Compound, Space group, System, Functional, Remark, Bulk modulus B0 [GPa], measured
ordered CoCd0.5Zn0.5O2, "Cm, #8", -, PET-OMat-S (machine-learned potential), not the ground state, 116, -
CsPbI3, "Pm-3m, #221", P = 2 GPa, DFT-PBE, -, 24, "CsPbI3 (Pnma) at ambient pressure: bulk modulus = 14 GPa (powder, synchrotron XRD in a diamond anvil cell)"
Ba2AlNbO6, "Fm-3m, #225", -, PBE+D3(BJ), -, 166, -
SrSnS2, "P21/c, #14", -, DFT-PBEsol, -, 36, -